Calculations on PtNi3 in C2/m (no spin) with DFT-PBE yield a total energy minus that of the run with ferromagnetic starting moments of 54.01 meV per Ni atom.
Calculations on Hg$_{2}$SSe in P3m1 (+1.5% uniaxial strain parallel to [0001]) with Stillinger-Weber (force field) yield an E$_{strain}$ of 1.267 meV atom⁻¹ and a σ$_{uniaxial}$ (tensile > 0) of 1.020 GPa.
With DFT (LDA), we obtain for Ca2AuInO4 in P4/mmm an average DOS within approximately ±0.2 eV of the Fermi level of 0.153 states/eV per atom.
Calculations on NiAs-type barium monoxide in P6$_{3}$/mmc (biaxial ε$_{∥}$ = -0.5%, (0001) plane) with rigid-ion Morse (force field) yield an atomic volume of 20.7 Å3/atom.
With HSE06@PBE, we obtain for SnCdO$_{2}$ in P4mm (lattice parameters set to SnZnO$_{2}$ values) a calculated electronic band gap of 0.93 eV.
In experiments on Ga2PAs (alloy, F-43m), the band gap is 2.0 eV (300 K). Calculations on Ga$_{2}$PAs in Pmn2$_{1}$ with HSE06@PBE yield a calculated electronic band gap of 1.96 eV.
Calculations on Sr$_{2}$ScMn$_{3}$O$_{7}$ in Pmmm with DFT-r2SCAN yield a maximum local spin moment of 4.070 μ_B.
Calculations on TaW in Cmmm with DFT-r2SCAN yield a polycrystalline shear wave velocity of 1.977 km/s and a θ$_{D}$ from elastic constants of 259.3 K.
When BaHoFe2O5 (Pmma) is measured, a = 8.032, b = 3.836, c = 7.522 Å (diffraction, on the paper's own axes). Calculations on BaHoFe$_{2}$O$_{5}$ in Pmma with PBE+U yield a unit-cell parameter a of 7.879 Å, a lattice constant b of 3.961 Å and a unit-cell parameter c of 7.729 Å.
Calculations on a 2D sheet of ordered Mg<sub>0.5</sub>Cd<sub>0.5</sub>Cl<sub>2</sub> with DFT-PBE yield an electron affinity (EA) of 3.81 eV.
With PET-OMat-S (machine-learned potential), we obtain for NaSb3O9 in P6/mmm (-1% biaxial strain in the (0001) plane) an atomic volume of 14.5 Å3/atom.
Calculations on SrPbZrTiO6 in P4mm (+3% uniaxial strain along [001]) with MACE-MPA-0 (machine-learned potential) yield an E$_{strain}$ of 1.948 meV atom⁻¹ and a σ$_{uniaxial}$ (tensile > 0) of 1.314 GPa.
With DFT-r2SCAN, we obtain for TaSi$_{2}$CGe$_{2}$ in P3m1 (remark: doubtful: it includes the strain energy of another functional's geometry) a ΔH$_{f}$ of 0.34 eV/atom.
Calculations on InAlO$_{3}$ in R3c (lattice parameters set to BiAlO$_{3}$ values) with AM05 yield a hole effective mass (harmonic mean over directions) of 2.773 m_e.
Calculations on Zn$_{2}$AsI in P3m1 with PW91 yield an atomic volume of 25.1 Å3/atom.
Experiment gives Cd0.5Zn0.5S0.5Se0.5 (wurtzite, P63mc) a band gap of 2.43 eV (film, 300 K, optical transmission). With HSE06@PBE, we obtain for CdZnSSe in P3m1 (biaxial ε$_{∥}$ = +2.4%, (0001) plane) a calculated minimum direct band gap of 1.971 eV.
Calculations on TiSiO$_{4}$ (titanium orthosilicate) in I4$_{1}$md (biaxial ε$_{∥}$ = -1.5%, (100) plane) with rigid-ion Morse (force field) yield an atomic volume of 9.2 Å3/atom.
With DFT-r2SCAN, we obtain for HgZn$_{2}$SeTe$_{2}$ in P3m1 a lowest zone-center optical phonon frequency (negative if imaginary) of 25.55 cm-1.
With CHGNet 0.3.0 (machine-learned potential), we obtain for barium monoferrite (BaFe$_{2}$S$_{4}$) in I4/m (+1% uniaxial strain parallel to [100]) an E$_{strain}$ of 0.031 meV atom⁻¹ and a σ$_{uniaxial}$ (tensile > 0) of 0.035 GPa.
With DFT-PBEsol, we obtain for BaSrO$_{2}$ in P4/mmm (P = 3 GPa) a relative change in volume ΔV/V$_{0}$ of -3.272 %.
Calculations on Cd2SSe in P3m1 (+1.5% uniaxial strain along [0001]) with DFT-PBEsol yield a lowest zone-center optical phonon frequency (negative if imaginary) of 38.02 cm-1.
Calculations on TiMoAl in P3m1 with EAM (force field) yield a bulk elastic modulus of 77 GPa.
Calculations on InAlNAs in P3m1 with DFT-PBEsol yield an atomic volume of 19.1 Å3/atom.
Experimentally, unstrained ScTlS2 (P63/mmc) has a = 3.761, c = 14.942 Å (powder). Calculations on ScTlS$_{2}$ in P6$_{3}$/mmc (biaxial ε$_{∥}$ = +1.2%, (10$\bar{1}$0) plane) with DFT-PBE yield a unit-cell parameter c of 15.19 Å, a crystal density of 5.442 g/cc, an average distance from each atom to its closest neighbor of 2.763 Å, a d$_{min}$(Tl–first shell) of 3.229 Å, a longest Tl bond length in the first coordination shell of 3.244 Å and a strain along the (10$\bar{1}$0) plane normal of -0.753 %.